Simulation summary

At the HSE level, Hf2Si [Pnma] shows a computed band gap of 0.0 eV. According to HSE, NiMnAl2O6 [R3] has a cell volume per atom of 9 Å^3/atom. At the r²SCAN level, SnGe₂ (tin germanide) [P1̄, triclinic] shows a cell volume per atom of 27 Å^3/atom. At the r²SCAN level, calcium fluorotitanate [Fm3̄m, cubic] shows a B0 of 64 GPa. Experiment gives it a bulk modulus of 29 GPa (powder, 295 K, high-pressure X-ray diffraction).